Calculated properties

mBJ predicts that an oxygen-on-nitrogen substitution (site 4 of 4) in monoclinic Sc2AlN3 [No. 12] (x_O = 8.33%) has a calculated widest band gap in the vicinity of the Fermi level of 1.590 eV and a calculated energy of the lowest unoccupied state relative to the highest occupied state of 0.000 eV.

HSE06@PBE gives WMoS2Se2 [Pm] a calculated widest band gap in the vicinity of the Fermi level of 1.283 eV and a calculated energy of the lowest unoccupied state relative to the highest occupied state of 1.283 eV. In experiments on WMoS2Se2 (alloy, P63/mmc), the optical gap is 1.74 eV (nanostructure, UV-Vis absorbance).

PBE gives rhombohedral InGaZnO4 [No. 160] a calculated widest band gap in the vicinity of the Fermi level of 1.278 eV and a calculated energy of the lowest unoccupied state relative to the highest occupied state of 1.278 eV. In the lab, InGaZnO4 (R-3m) shows a band gap of 3.27 eV (powder, optical gap).

r2SCAN gives an oxygen-on-nitrogen substitution (site 6 of 6) in trigonal Ga5AlN6 [No. 156] (x_O = 16.7%) a calculated widest band gap in the vicinity of the Fermi level of 1.135 eV and a calculated energy of the lowest unoccupied state relative to the highest occupied state of 0.000 eV.

HSE06 predicts that neutral antisite phosphorus on the aluminum sublattice in wurtzite AlP [No. 186] (36-atom host supercell) has a calculated widest band gap in the vicinity of the Fermi level of 1.045 eV and a calculated energy of the lowest unoccupied state relative to the highest occupied state of 0.921 eV. Experimentally, undoped AlP (zincblende, F-43m) has a band gap of 2.45 eV (298 K, indirect).

HSE06@PBE predicts that trigonal CaSbAsO6 [No. 149] has a calculated widest band gap in the vicinity of the Fermi level of 4.886 eV and a calculated energy of the lowest unoccupied state relative to the highest occupied state of 4.886 eV.

SCAN predicts that neutral antisite gallium on the aluminum sublattice in orthorhombic Al2GaP2As [No. 44] (30-atom host supercell) has a calculated widest band gap in the vicinity of the Fermi level of 1.736 eV and a calculated energy of the lowest unoccupied state relative to the highest occupied state of 1.736 eV.

optB88-vdW predicts that an arsenic-on-tellurium substitution in rhombohedral GeTe ((0001)-oriented, in-plane biaxial strain of +1%, 1 of 16 sites doped) has a calculated widest band gap in the vicinity of the Fermi level of 0.361 eV and a calculated energy of the lowest unoccupied state relative to the highest occupied state of 0.000 eV. Experimentally, undoped GeTe (R3m) has an optical gap of 0.8 eV (crystalline, approximate absorption edge, probably Burstein-shifted above the true gap).

TPSS predicts that a neutral Cu interstitial in Li2ZrF6 [P-31m] (27-atom cell) has a calculated widest band gap in the vicinity of the Fermi level of 1.796 eV and a calculated energy of the lowest unoccupied state relative to the highest occupied state of 0.283 eV.

PBEsol predicts that W substituting for Mo (next to 2 S and 4 Se) in Mo2S3Se [Imm2] (1 in 8) has a calculated widest band gap in the vicinity of the Fermi level of 0.728 eV and a calculated energy of the lowest unoccupied state relative to the highest occupied state of 0.728 eV. Measurements on Mo2S3Se (alloy, P63/mmc) find an optical gap of 1.79 eV (1 layer, photoluminescence).

HSE06@PBE predicts that trigonal GaAlN2 [No. 156] has a calculated widest band gap in the vicinity of the Fermi level of 4.133 eV and a calculated energy of the lowest unoccupied state relative to the highest occupied state of 4.133 eV.

B3LYP gives Sn2S3Se [P3m1] a calculated widest band gap in the vicinity of the Fermi level of 1.720 eV and a calculated energy of the lowest unoccupied state relative to the highest occupied state of 1.720 eV.

HSE06@PBE gives Ca4Sb2Se [P-6m2] a calculated widest band gap in the vicinity of the Fermi level of 1.800 eV and a calculated energy of the lowest unoccupied state relative to the highest occupied state of 1.800 eV.

LDA predicts that a neutral Bi vacancy (site 2 of 2) in Bi2Sb2SeTe5 [Cm] (30-atom cell) has a calculated widest band gap in the vicinity of the Fermi level of 0.337 eV and a calculated energy of the lowest unoccupied state relative to the highest occupied state of 0.000 eV.

PBEsol gives monoclinic InAl4Sb5 [No. 8] a calculated widest band gap in the vicinity of the Fermi level of 0.829 eV and a calculated energy of the lowest unoccupied state relative to the highest occupied state of 0.829 eV.

HSE06@PBE predicts that rutile-type CaBr2 has a calculated widest band gap in the vicinity of the Fermi level of 5.684 eV and a calculated energy of the lowest unoccupied state relative to the highest occupied state of 5.684 eV.